Within rSCAN, monoclinic Si₂CGe (space group Cm) (+2% isotropic strain within the (010) plane) (remark: doubtful: the k-mesh, or the interpolation on it, may be too coarse) is found to have a density of states within about 0.2 eV of the Fermi energy of 0.136 states/eV per atom.
rhombohedral In₄P₂AsSb (space group R3m) was studied in MACE-MPA-0 (machine-learned potential), where its isotropic shear modulus μ (Hill approximation) equals 20.51 GPa, its E_VRH equals 54.55 GPa, its elastic tensor component C11 equals 87.33 GPa, its elastic tensor component C12 equals 39.21 GPa, its elastic tensor component C13 equals 34.23 GPa and its elastic tensor component C33 equals 89.99 GPa.
rhombohedral nickel orthotellurate (space group R3) was studied in DFT-PBE, where its highest spin magnetic moment among all atomic sites equals 1.461 μ_B. When Ni3TeO6 (R3) is measured, the ordered moment is 2.03 μB (for Ni, neutron powder diffraction).
tetragonal HZO (space group P-4m2) (+1.6% isotropic strain within the (001) plane) was studied in SevenNet-0+D3(BJ) (machine-learned potential), where its atomic volume equals 12 Å^3/atom.
rhombohedral VHfO₄ (space group R-3m) was studied in DFT-PBE, where its calculated band gap E_g equals 0.0 eV.
Within DFT-PBE, Mg2SnSiO6 (space group Cm) is found to have a first-shell ⟨d⟩ at the Sn site of 1.945 Å.
tetragonal Cu₂YLaSb₄ (space group P4mm) was studied in DFT (LDA) (remark: doubtful: it includes the strain energy of another functional's geometry), where its ΔE_f equals -0.7 eV atom⁻¹.
Within PET-OMat-S+D3(BJ) (machine-learned potential), monoclinic InSc₇N₈ (space group P2/m) (+1.5% isotropic strain within the (001) plane) is found to have a strain energy E_s of 7.154 meV/atom and a mean in-plane stress (negative in compression) of 6.542 GPa.
Within optB86b-vdW, trigonal Mo₂Se₃Te (space group P-3m1) is found to have a hole effective mass (harmonic mean over directions) of 2.025 m_e.
Within DFT-PBEsol, cubic MoHfEuKO₆ (space group F-43m) is found to have an atomic volume of 13 Å^3/atom.
Within DFT-PBEsol, hexagonal VTa₄N₅ (space group P-6m2) is found to have a density of states within about 0.2 eV of the Fermi energy of 0.069 states/eV per atom.
trigonal Mg₂SSe (space group P3m1) was studied in DFT-PBEsol, where its atomic volume equals 24 Å^3/atom.
trigonal GeSi₂ (space group P-3m1) (ε = +2.4% along [1-100], all other strain components zero) was studied in GFN1-xTB (tight binding), where its calculated band gap E_g equals 0.4 eV.
Within DFT-PBE, hexagonal hafnium carbide (space group P6₃mc) (initially P63mc, polymorph 2) is found to have a D_calc of 9.958 g/cm³, a ⟨d_NN⟩ of 2.169 Å, an a-axis length of 3.614 Å, a lattice parameter c of 16.85 Å and a min. NN distance for Hf of 2.142 Å. In experiments on HfC (face-centred cubic, Fm-3m), the density is 12.7 g/cm³ (theoretical density).
rhombohedral CdGaInO₄ (space group R3m) was studied in DFT-PBE, where its calculated E_g (direct) equals 0.595 eV.
cubic GaMoTa₂ (space group Fm-3m) (with the lattice vectors of Ta₂MoHg) was studied in DFT-PBEsol (remark: without LO-TO splitting), where its ω_max(Γ) equals 184 cm-1.
A sheet of VHfS2Se2 (+1% biaxial strain in its plane) was studied in DFT-PBE (remark: doubtful), where its net magnetic moment μ equals 0.2 Bohr magnetons per atom.
Within r2SCAN+rVV10, a sheet of Cr2IBr5 is found to have a highest spin magnetic moment among all atomic sites of 2.825 μ_B.
Within GFN1-xTB (tight binding), trigonal Mo₃NbS₇Se (space group P3m1) (remark: doubtful: it relaxed to a cell whose proportions differ from the given one's by over 8%) is found to have an atomic volume of 18 Å^3/atom.
monoclinic TaTiSi₄ (space group Pm) was studied in DFT-r2SCAN (remark: doubtful: it includes the strain energy of another functional's geometry), where its energy relative to the P21/m ordering with 67% unlike pairs equals 1.454 meV/atom.
HfTa (space group I41/amd) was studied in MACE-MPA-0 (machine-learned potential) (remark: doubtful: it relaxed to a cell whose proportions differ from the given one's by over 8%), where its total energy with respect to the Cmmm-ordered phase equals -3.739 meV/atom.
orthorhombic HfMnO₂Br₂ (space group Pmm2) (under uniaxial strain of +1.2% in the [010] direction) was studied in rev-vdW-DF2, where its calculated band gap E_g equals 1.6 eV.
A sheet of Bi3SbTe6 (+0.5% uniaxial strain along a shortest lattice vector) was studied in DFT-r2SCAN, where its in-plane strain perpendicular to the loading direction equals -0.090 %.
Within DFT (LDA), ScGaAlN3 (space group P3m1) is found to have a hole effective mass (harmonic mean over directions) of 0.682 m_e.